Formula  Symmetry  Case  Method  Remark  Result  lab value
RbAgC2  P4_2/mmc  -  PBEsol  -  electron effective mass 0.40 m_0  -
Ta5Nb5Ru2  P2/c  2 + 2 superlattice  PET-OMAD-S (machine-learned potential)  -  bulk modulus 188 GPa  -
MnCo3  P4/mmm  -  r2SCAN  -  average DOS within approximately ±0.4 eV of the Fermi level 0.739 states/eV per atom; spin polarization near E_F -62.20 %; largest local magnetic moment (spin contribution) 3.303 μ_B  Co0.75Mn0.25 (alloy, Fm-3m): ordered moment = 0.6 μB (for Co, average moment)
V2Ru3Ir3  R-3m  1 + 1 superlattice  MACE-MPA-0 (machine-learned potential)  -  atomic volume 14.0 Å3/atom  -
LaRuGe  P4/nmm  -  AM05  doubtful: it includes the strain energy of another functional's geometry  ΔE_f -0.66 eV/atom  -
RbAuC2  P4/mmm  -  r2SCAN  -  median energy of optical excitations 5.254 eV  -
BaSrIn2Sn2H2  Pm  1 + 1 superlattice  SevenNet-l3i5 (machine-learned potential)  -  atomic volume 26.8 Å3/atom  -
Sr2MnZnO2S2  P3m1  -  HSE06  -  589 nm reflectivity 12.67 %; n(589 nm) 2.105; extinction coefficient at 589 nm 0.000; n(193 nm) 2.409; extinction coefficient at 193 nm 0.799  -
InAlSe3  R3m  -  rev-vdW-DF2  -  electron effective mass 0.12 m_0  -
TaNbPt2Se6Te2  P3m1  2 + 2 superlattice  HSE06+D3(BJ)  -  calculated E_g 0.00 eV  -
Nb5V5Cr2  Pmma  2/2 SL  PBEsol  -  ΔE_f 0.05 eV/atom  -
Fe2CoNi2Ir7  Cmm2  2 + 2 superlattice  MACE-MPA-0 (machine-learned potential)  -  atomic volume 13.3 Å3/atom  -
ordered Cu3Si0.5Ge0.5  P2_1/m  2/2 SL  PET-MAD-S 1.6 (machine-learned potential)  -  bulk modulus 132 GPa  -
SmCoGe  P4/nmm  -  PBEsol+SOC  -  average DOS within approximately ±0.4 eV of the Fermi level 2.797 states/eV per atom; largest local magnetic moment (spin contribution) 5.444 μ_B; largest orbital moment magnitude on any atom 1.763 μ_B  -
KGdS2  R-3m  -  PBEsol  -  calculated E_g 1.80 eV  KGdS2 (R-3m): band gap = 3.76 eV (doped, band edge in photoluminescence excitation)
RuWCo2  Pmm2  3 + 3 superlattice  PBEsol+DMFT  -  calculated E_g 0.00 eV  -
TaRuSi  P-6m2  -  LDA  doubtful: it includes the strain energy of another functional's geometry  ΔE_f -0.53 eV/atom  -
Ba2LiCuAs2  C2/m  1/1 SL  HSE06  -  calculated E_g 0.87 eV  -
Zr2CuRh  Cmmm  2/2 SL  BEEF-vdW  doubtful  atomic volume 17.9 Å3/atom  -
Zr2MoWSe8  Pm  2 + 2 superlattice  GFN1-xTB (tight binding)  doubtful: it relaxed to a cell whose proportions differ from the given one's by over 8%  atomic volume 21.4 Å3/atom  -
CrFeIr6  P4/mmm  1/1 SL  LDA  doubtful  ΔE_f -0.12 eV/atom  -
ScTiCuAl3  P3m1  1 + 1 superlattice  OFR2  -  atomic volume 16.2 Å3/atom  -
HfTiInGa  P4mm  -  LDA  -  average DOS within approximately ±0.4 eV of the Fermi level 0.740 states/eV per atom  -
Ir2TeSeF2  P3m1  1/1 SL  HSE06+D3  -  calculated E_g 1.92 eV  -